First-principles data

We ran PBEsol on a (100)-oriented slab of Fe<sub>2</sub>O<sub>3</sub> (ca. 10 Å thick, outermost iron exchanged for vanadium) and found that its magnetic moment per atom is 0.83 μB/atom.

We ran r2SCAN on a neutral Si vacancy (site 1 of 2) in Pt2GeSi (Pmc21) (32-atom cell, from the pure elements) and found that its ΔE<sub>f</sub> is 1.03 eV.

We ran r2SCAN on Co substituting for Ni (site 1 of 2) in Ni3Al2 (Fdd2) (1 in 18) and found that its ΔE<sub>sub</sub> is 0.79 eV.

When a neutral vacant Al site (site 3 of 3) in ordered In<sub>0.5</sub>Al<sub>0.5</sub>P (Pmm2, No. 25) (24-atom supercell, elemental reference states) is calculated with r2SCAN (remark: doubtful: it includes the strain energy of another functional's geometry), the ΔE<sub>f</sub> is 5.41 eV.

Measurements on CrKS2 (R-3m) find an ordered moment of 3.04 μB (powder, for Cr, neutron diffraction). We ran TPSS on CrKS<sub>2</sub> (P-3m1, No. 164) and found that its maximum atom-resolved spin moment is 2.972 μB.

When a neutral vacant Ca site (next to 1 Ga and 7 Zn) in GaZn<sub>5</sub>Ca<sub>6</sub> (Cmmm, No. 65) (36-atom supercell, elemental reference states) is calculated with GAM (remark: doubtful: it includes the strain energy of another functional's geometry), the ΔE<sub>f</sub> is 2.41 eV.

When neutral K on the Cs site in RhK<sub>2</sub>CsO<sub>2</sub> (I4/mmm, No. 139) (30-atom supercell, elemental reference states) is calculated with HSE06 (remark: doubtful: it includes the strain energy of another functional's geometry), the ΔE<sub>f</sub> is 0.02 eV.

We ran HSE06 on Ir on the Al site in B8 AlP (with 4.17% iridium) and found that its DOS within ~0.4 eV of E<sub>F</sub> is 0.093 states/eV per atom.

We ran LDA on In<sub>5</sub>Ni<sub>2</sub>Zr (100) (I4/mmm, No. 139) (8.6-Å-thick slab) (remark: doubtful: it includes the strain energy of another functional's geometry) and found that its surface energy γ is 1.39 J/m2.

When Ni<sub>3</sub>Co<sub>8</sub>Fe (P-31m, No. 162) is calculated with MEAM (force field), the Hill shear modulus is 86.08 GPa, the VRH-averaged elastic modulus E is 227.3 GPa, the c<sub>11</sub> is 333.9 GPa, the c<sub>12</sub> is 159.8 GPa, the c<sub>13</sub> is 140.6 GPa and the c<sub>33</sub> is 347.3 GPa.

When Si on the Al site (site 4 of 4) in ordered Ga<sub>0.125</sub>Al<sub>0.875</sub>As (Amm2, No. 38) (1 in every 21 substituted) is calculated with AM05 (remark: doubtful: it includes the strain energy of another functional's geometry), the ΔE<sub>sub</sub> is 1.65 eV.

When ordered Bi<sub>2</sub>Te<sub>2</sub>Se<sub>0.5</sub>S<sub>0.5</sub> (P2/m, No. 10) is calculated with r2SCAN+D3(BJ), the average distance from Se to its 6 nearest neighbors is 3.073 Å and the average distance from S to its 6 nearest neighbors is 3.028 Å.

When Ga2PSb (I-42d) is calculated with HSE06, the lattice parameter a is 5.805 Å, the unit cell dimension c is 11.51 Å, the mass per unit volume is 5.003 g/cm3, the mean nearest-neighbor separation is 2.451 Å and the shortest interatomic distance is 2.389 Å.

When SnPbZn<sub>2</sub>Te<sub>4</sub> (P2/m, No. 10) is calculated with PBEsol, the mass per unit volume is 7.423 g/cm3, the mean nearest-neighbor separation is 2.931 Å, the lattice parameter a is 7.323 Å, the b is 4.210 Å, the unit cell dimension c is 7.437 Å and the β (conventional cell) is 109.3 °.

When Sn<sub>2</sub>AgRh<sub>2</sub> (P4/mbm, No. 127) is calculated with r2SCAN+D3(BJ)-ATM, the atomic volume is 17.5 Å³/atom.

We ran HISS on Rh<sub>3</sub>Pu (111) (Pm-3m, No. 221) (9.1-Å-thick slab) and found that its E<sub>vac</sub> − E<sub>F</sub> is 3.91 eV.

We ran r2SCAN+rVV10 on a neutral H interstitial in In5AlN2As4 (P3m1) (36-atom cell) and found that its DOS within ~0.4 eV of E<sub>F</sub> is 0.104 states/eV per atom.

When ordered ZnSe<sub>0.6</sub>Te<sub>0.4</sub> (R3m, No. 160) is calculated with vdW-DF, the average electron effective mass is 0.09 mₑ.

When a (100)-oriented slab of TiSc<sub>4</sub>As<sub>5</sub> (thickness ≈ 8 Å, indexed as {310} in the underlying cubic cell, Lu substituted for the outermost Sc) is calculated with HSE12s, the DOS within ~0.2 eV of E<sub>F</sub> is 0.299 states/eV per atom.

When VCaAs<sub>2</sub>O<sub>8</sub> (C2/m, No. 12) is calculated with PBEsol (remark: without LO-TO splitting), the highest-frequency Γ mode without LO–TO splitting is 907 cm⁻¹.

Experimentally, undoped TaBiO4 (P-1) has a band gap of 3.06 eV (powder, UV-vis diffuse reflectance). We ran HISS on Gd on the Ta site (site 1 of 2) in β-TaBiO<sub>4</sub> (1 in every 4 substituted) (remark: doubtful) and found that its computed largest gap near E<sub>F</sub> is 2.616 eV.

When IrSrO<sub>4</sub> (001) (C2/c, No. 15) (5.1-Å-thick slab) is calculated with MGGAC, the DOS within ~0.2 eV of E<sub>F</sub> is 0.786 states/eV per atom.

In the lab, VO2 (P21/c) shows a volume of 9.79 Å³/atom (diffraction). We ran r2SCAN on VO<sub>2</sub> (Cmcm, No. 63) and found that its atomic volume is 11.7 Å³/atom.

When a neutral Cd vacancy (site 1 of 2) in Cd2Zn4SeTe5 (P3m1) (36-atom cell, from the pure elements) is calculated with PET-OMat-S (machine-learned potential), the ΔE<sub>f</sub> is 1.71 eV.